Computed values

According to DD-r2SCANH, ordered Cd₀.₅Zn₀.₅Se in Pmc2₁ has a calculated Eg^dir of 2.233 eV. Experiment gives Cd0.5Zn0.5Se (alloy, F-43m) a band gap of 2.1 eV (experimental value quoted from Adachi's 2009 compilation).

According to HSE06, BeZnTe₂ in P-4m2 (-0.8% axial strain in the [110] direction) has a calculated Eg^dir of 2.816 eV.

At the HSE06 level, Ca₂H₂O₂ClBr in P3m1 (constrained to the Pb₂H₂O₂ClBr lattice) shows a calculated Eg^dir of 5.333 eV.

At the PBE0 level, ordered In₀.₂₅Al₀.₇₅Sb in P3m1 (+3% (11-20) biaxial strain) shows a calculated Eg^dir of 1.556 eV, an elastic strain energy of 18.74 meV atom⁻¹ and an average in-plane stress (tensile positive) of 3.171 GPa.

At the HSE06 level, AlB₂N₃ in Cm (-2% axial strain in the [100] direction) shows a calculated Eg^dir of 4.691 eV.

According to HSE06, ordered Si₀.₅Ge₀.₅ in Pnnm has a calculated Eg^dir of 1.044 eV.

At the PBE0 level, Zn₂GeSiP₄ in I-4 (constrained to the Zn₂GeSiAs₄ lattice) shows a calculated Eg^dir of 2.566 eV.

According to LDA, Ba₄BiAs₃O₁₀ in P1 has a calculated Eg^dir of 2.408 eV.